Calculated properties

Formula; Symmetry; System; Functional; Remark; Result; observed
Li2SiS3; Cmc2_1; at p = 4 GPa; DFT (PBEsol); -; calculated bandgap 2.93 eV; -
BeZn3S4; P-4m2; -; HSE06 hybrid DFT; -; calculated bandgap 3.90 eV; -
KAsO3; R-3; -; r2SCAN meta-GGA; -; volume per atom 13.1 Å3/atom; KAsO3 (P21/c): volume 17.39 Å³/atom (300 K, diffraction)
WAuSe4; P2/m; -; r2SCAN+rVV10; -; D(E) averaged from about 0.4 eV below to about 0.4 eV above EF 0.400 states/eV per atom; -
ScInGaAl; Pmmm; -; revTPSS; doubtful: it includes the strain energy of another functional's geometry; heat of formation -0.43 eV atom⁻¹; -
SrSn3Se4; Cmmm; -; PET-OMat-S (machine-learned potential); -; heat of formation -0.82 eV atom⁻¹; -
CuSeO3; P-1; at p = 8 GPa; r2SCAN+D4; not the ground state; volume per atom 11.0 Å3/atom; CuSeO3 (P21/c) at ambient pressure: volume 13.36 Å³/atom (diffraction)
ordered HgS0.75Se0.25; I4/mmm; -; optB88-vdW; -; lowest ω_opt(Γ) (< 0 if imaginary) 36.19 cm-1; -
Ti2CoN; Cmcm; -; HISS; -; volume per atom 11.1 Å3/atom; -
AgLi4NBr2; R-3m; keeping the NaLi4NBr2 lattice; PBE0-1/3; without LO-TO splitting; top zone-centre optical mode 689 cm-1; -
TaVIr6Al4; I4/mmm; -; DFT (PBEsol); -; volume per atom 13.8 Å3/atom; -
RuPSe; P2_1/c; -; HSE06 hybrid DFT; -; calculated direct gap Eg,dir 1.505 eV; -
ordered In0.25Ga0.5Al0.25Sb; I-4; ε = +3% along [110], all other strain components zero; r2SCAN meta-GGA; without LO-TO splitting; top zone-centre optical mode 291 cm-1; -
MnFeNiGa; F-43m; at 5 GPa; PBEsol+SOC; -; net magnetization 1.00 μB per atom; MnFeNiGa (F-43m) at ambient pressure: saturation moment per atom 0.8625 μB (5 K, SQUID magnetometry)
YPtAs; P6_3mc; -; WC; -; volume per atom 19.8 Å3/atom; -
SrTiNb2O8; C2/m; -; HSE06 hybrid DFT; without LO-TO splitting; top zone-centre optical mode 943 cm-1; -
SnPtS4; Imma; -; DFT (PBEsol); -; "G_Hill 28.80 GPa; VRH-averaged elastic modulus E 71.27 GPa; ν_VRH 0.237; longitudinal wave velocity of the polycrystalline aggregate 3.867 km s⁻¹; transverse acoustic velocity vT in polycrystalline form 2.269 km s⁻¹"; -
4Hb-TaS2; P6_3/mmc; -; r2SCAN+D3(BJ)-ATM; -; D(E) averaged from about 0.4 eV below to about 0.4 eV above EF 0.515 states/eV per atom; -
TiSn2C3; P6_3mc; -; PET-MAD-S 1.6+D3(BJ) (machine-learned potential); -; heat of formation 0.40 eV atom⁻¹; -
PtCuAl6; P4/mmm; -; PET-MAD-S 1.6 (machine-learned potential); -; heat of formation -0.31 eV atom⁻¹; -
K5AuCl4; C2/m; -; PET-OMAD-S (machine-learned potential); -; incompressibility 15 GPa; -
CsCu3Se2; P-3m1; -; vdW-DF3-opt2; -; reciprocal of the direction-averaged inverse hole effective mass 0.567 m₀; -
MgAgGaTe3; Cm; -; SCAN; doubtful; reciprocal of the direction-averaged inverse hole effective mass 0.588 m₀; -
Ir2CuZn; P4mm; -; r2SCAN meta-GGA; -; "D(E) averaged from about 0.2 eV below to about 0.2 eV above EF 0.685 states/eV per atom; ⟨vF⟩ 3.765 10⁵ m/s"; -